First-principles data

compound  space group  theory  result  experimental value
NaSrSb  F-43m  DFT (r2SCAN)  calculated electronic band gap 2.0 eV  -
ZnBe4O5  I-4  hybrid DFT (HSE06)  calculated electronic band gap 6.9 eV  -
gamma-lithium tetrathiophosphate  -  r2SCAN+rVV10  calculated electronic band gap 3.1 eV  -
CsK2LaCl6  Fm-3m  hybrid DFT (HSE06)  calculated minimum direct band gap 5.51 eV  -
thallous bromide (TlBr)  R-3  r2SCAN+rVV10  ΔHf -0.9 eV per atom  TlBr (Pm-3m): formation enthalpy = -41.29 kcal/mol, or -0.8953 eV/atom
ScTaN2  P63/mmc  DFT (PBE)  ρ 9.72 g cm⁻³; E_compound − E_competing phases -118 meV atom⁻¹; cohesive energy Ec 7.34 eV per atom; DOS at EF 0.01 per eV per atom  -
SrPr2Sc2O7  I4/mmm  DFT (r2SCAN)  ρ 5.64 g cm⁻³; E_compound − E_competing phases 49 meV atom⁻¹  -
copper monoxide (CuO)  I4_1/acd  DFT (r2SCAN)  average volume per atom 10 Å^3/atom  CuO (C2/c): volume = 10.13 Å³/atom (diffraction)
MgAg2Sn  Pmmn  DFT (PBE)  average volume per atom 20 Å^3/atom  -
NaAlSe2  I-42d  DFT (r2SCAN)  ρ 3.30 g cm⁻³; E_compound − E_competing phases -61 meV atom⁻¹; cohesive energy Ec 3.66 eV per atom  -
BaAc2Ge2O8  R-3m  DFT (r2SCAN)  net magnetic moment μ 0.0 Bohr magnetons per atom  -
caesium hexachloroniobate(V) (CsNbCl6)  R-3m  r2SCAN+rVV10  average volume per atom 29 Å^3/atom  -
Mg3BeB5  P-62m  DFT (PBE)  average volume per atom 10 Å^3/atom  -
Co2AlGeSi  P3m1  DFT (r2SCAN)  ρ 6.48 g cm⁻³; cohesive energy Ec 4.62 eV per atom; DOS at EF 0.30 per eV per atom  -
NH4MnF3  P-4m2  r2SCAN+rVV10  ΔHf -1.6 eV per atom  -
ZnFe2(AsO4)2(OH)2  P21/c  r2SCAN+U  maximum magnetic moment on an individual atom 3.96 μ_B; Js 0.00 T; energy of the lowest non-ferromagnetic order relative to the ferromagnetic state -44 meV per magnetic atom  -